DFT results

Within a calculation of Ce³⁺'s light (PBEsol ΔSCF and a learned potential's force constants), C<sub>2</sub>GdKO<sub>6</sub> (C2/c) is found to have a Ce³⁺ emission bandwidth at room temperature (each of the two bands) of 241 meV.

Al<sub>13</sub>Ca<sub>3</sub>Gd<sub>9</sub>N<sub>4</sub>O<sub>44</sub>Si<sub>7</sub> (C2) was studied in a calculation of Ce³⁺'s light (PBEsol ΔSCF and a learned potential's force constants), where its Ce³⁺ emission bandwidth at room temperature (each of the two bands) equals 287 meV.

Al<sub>4</sub>Gd<sub>3</sub>NO<sub>11</sub>Si (F222) (site: Gd5) was studied in a calculation of Ce³⁺'s light (PBEsol ΔSCF and a learned potential's force constants), where its Ce³⁺ emission bandwidth at room temperature (each of the two bands) equals 273 meV.

IOY (P4/nmm) was studied in a calculation of Ce³⁺'s light (r2SCAN+U ΔSCF and a learned potential's force constants), where its Ce³⁺ emission bandwidth at room temperature (each of the two bands) equals 171 meV.